* In2AlN2As in Imm2: MACE-MPA-0 (machine-learned potential) volume 18 Å^3/atom
* rhombohedral ordered AgTa0.5Nb0.5O3 in R3: DFT (PBEsol) volume 12 Å^3/atom
* orthorhombic ReMo2TaS8 in Imm2: PBE+D3(BJ) volume 17 Å^3/atom
* TiWRu3Ni3 in Pmm2: DFT (PBE) volume 13 Å^3/atom
* InAl3O6 in R-3: DFT (PBEsol) volume 10 Å^3/atom
* orthorhombic Sn2GaY2Sb in Amm2: DFT (PBE) volume 26 Å^3/atom
* hexagonal Co4FeDy in P-6m2: PET-OMat-S (machine-learned potential) volume 14 Å^3/atom
* tetragonal ordered Mg0.5Cd0.5SnO2 in P4mm: rev-vdW-DF2 volume 18 Å^3/atom
* trigonal ordered MoS0.5Se1.5 in P-3m1, +0.75% biaxial strain in the (0001) plane: GFN1-xTB (tight binding) (remark: doubtful: it relaxed to a cell whose proportions differ from the given one's by over 8%) volume 20 Å^3/atom
* hexagonal Ga6Au4Rb in P-6m2: PET-OMat-S (machine-learned potential) volume 20 Å^3/atom
* spinel tritin tetranitride in Fd-3m, at 3 GPa: DFT (r2SCAN) volume 13 Å^3/atom
* cubic Cu3Sb2 in Pn-3m: DFT (PBE) volume 22 Å^3/atom
* chernovite-(Y) (yttrium orthoarsenate): DFT (PBEsol) volume 13 Å^3/atom [experimental value: volume = 12.40 Å³/atom (diffraction)]
* hexagonal Mg4CuP3 in P-6m2, at 1 GPa: DFT (PBEsol) volume 18 Å^3/atom
* NiAs-type MoN in P63/mmc: DFT (PBEsol) volume 10 Å^3/atom [experimental value: MoN (P63mc): volume = 10.01 Å³/atom (diffraction)]
* tetragonal ordered ScVGe0.5Si0.5 in P4mm, -1% uniaxial strain along [100]: DFT (PBE) volume 17 Å^3/atom
* orthorhombic titanium(IV) oxide in Pnma, -3% biaxial strain in the (001) plane: MACE-MPA-0 (machine-learned potential) volume 17 Å^3/atom [experimental value: unstrained TiO2 (P42/mnm): volume = 10.41 Å³/atom (diffraction)]
* monoclinic Co7PtGe7Si in Cm: DFT (PBEsol) volume 13 Å^3/atom
* trigonal ordered TiS0.5Se1.5 in P3m1: PBE+D3(BJ) volume 20 Å^3/atom
* gamma-InSe in R3m, +1.5% uniaxial strain along [11-20]: PBE+D3(BJ) volume 29 Å^3/atom
* cubic tetrairon mononitride in P-43m: PET-OMat-S (machine-learned potential) volume 11 Å^3/atom [experimental value: volume = 10.89 Å³/atom (diffraction)]
* rhombohedral Ag2SeP in R-3m, at 7.5 GPa: DFT (PBE) volume 18 Å^3/atom
* fcc titanium, +1.6% uniaxial strain along [110]: DFT (PBEsol) volume 17 Å^3/atom [experimental value: unstrained Ti (P63/mmc): volume = 17.66 Å³/atom (diffraction)]
* trigonal ordered Cd0.5Hg0.5Se in P3m1, -2.4% uniaxial strain along [1-100]: Stillinger-Weber (force field) volume 28 Å^3/atom
* 2H-metallic silver: DFT (LDA) volume 16 Å^3/atom [experimental value: volume = 17.81 Å³/atom (diffraction)]
* Ca2In2O5 in Ima2: SevenNet-l3i5 (machine-learned potential) volume 15 Å^3/atom
* Cs4SnS4 in P-43m, +2.4% biaxial strain in the (001) plane: PET-OMat-S (machine-learned potential) volume 42 Å^3/atom
* tetragonal Nb2LaKO6 in P4/mmm, +1% biaxial strain in the (100) plane: MACE-MPA-0 (machine-learned potential) volume 14 Å^3/atom
* cubic potassium trifluorostannate(II) in Pm-3m: PET-OMat-S (machine-learned potential) volume 21 Å^3/atom [experimental value: KSnF3 (P-1): volume = 19.00 Å³/atom (293 K, diffraction)]
* ScGe2SbTe5 in P3m1: DFT (LDA) volume 27 Å^3/atom
* hexagonal Ag3Co in P-6m2, -1% biaxial strain in the (0001) plane: EAM (force field) volume 15 Å^3/atom
* trigonal Li2Na2Se3O in P3m1: MACE-MPA-0+D3(BJ) (machine-learned potential) volume 19 Å^3/atom